| Compound | Space group | Case | expt. | Method | Volume [Å³/atom] |
|---|---|---|---|---|---|
| Fe2PtPdNi4 | Amm2 | -0.5% [001] uniaxial strain | - | DFT (PBEsol) | 11.9 |
| In2GeSiO7 | Cm | biaxial ε_∥ = -2%, (010) plane | - | DFT (PBEsol) | 12.2 |
| Hf2SnO6 | Immm | - | - | r2SCAN meta-GGA | 10.7 |
| WMo2ReS8 | Pmm2 | - | - | optB88-vdW | 18.4 |
| V4Ni4PbSi3 | P-43m | - | - | DFT (PBE) | 14.8 |
| Mo6Cu7 | R-3m | biaxial ε_∥ = +1%, (0001) plane | - | EAM (force field) | 14.2 |
| anatase (TiO2) | - | - | volume = 11.35 Å³/atom (298 K, diffraction) | DFT (PBE) | 11.7 |
| ordered Ta0.5Nb0.5N | Pmm2 | - | - | DFT (PBEsol) | 10.7 |